Calculated properties

Q: What does r2SCAN+rVV10 give for MnSb2Se4 (P-1) (remark: not the ground state; doubtful)?
A: The spin polarization around the Fermi energy is 59.35 %.

Task: estimate the PBEsol result for a Mn_Ni center (4-fold site) in Ni3O4 spinel (1 in every 12 substituted) (remark: doubtful: the average over energy may be far from the value at the Fermi level itself, and can even change the other way).
Answer: spin polarization around the Fermi energy -53.34 %

Q: What does r2SCAN give for a Zn_Cu center in YCu2Er (Fm-3m) (1 in every 16 substituted)?
A: The spin polarization around the Fermi energy is -38.91 % and the highest spin moment of any atom is 2.861 Bohr magnetons.

Task: estimate the PBE+D3(BJ) result for a sheet of SbVSe4 (P2/m) (number of layers: 2) (remark: doubtful).
Answer: spin polarization around the Fermi energy 37.78 %

Task: estimate the r2SCAN result for the LiLaVO4(100) surface (P4/nmm) (5.7 Å thick layer) (remark: doubtful: differences from other cells or methods may come from unequal k-meshes, smearings or other settings).
Answer: spin polarization around the Fermi energy 99.98 %

Task: estimate the PBEsol result for the CeRuPO(100) surface (P4/nmm) (4.0 Å thick layer).
Answer: spin polarization around the Fermi energy 31.89 % and highest spin moment of any atom 0.304 Bohr magnetons

Q: What does LDA give for Cr2SbBr2I (Pmm2)?
A: The spin polarization around the Fermi energy is 84.45 % and the highest spin moment of any atom is 3.719 Bohr magnetons.

Q: What does PBEsol give for Co (Fm-3m)?
A: The spin polarization around the Fermi energy is -61.58 %, the G_H is 120.0 GPa, the aggregate Young's modulus Y (VRH) is 309.3 GPa, the elastic stiffness constant C11 is 341.6 GPa, the elastic stiffness constant C44 is 167.4 GPa and the highest spin moment of any atom is 1.688 Bohr magnetons.
As measured, Co (Fm-3m) has a Young's modulus of 199.7 GPa (β (fcc), 298 K), a C11 of 225 GPa (298 K) and a C44 of 92 GPa (298 K). As measured, Co (cubic close-packed (fcc), nanocrystalline, Fm-3m) has an ordered moment of 1.8 μB (film, 21.6 nm, for Co, 300 K, SQUID magnetometry). As measured, Co (ε, hcp, P63/mmc) has a shear modulus of 77.3 GPa.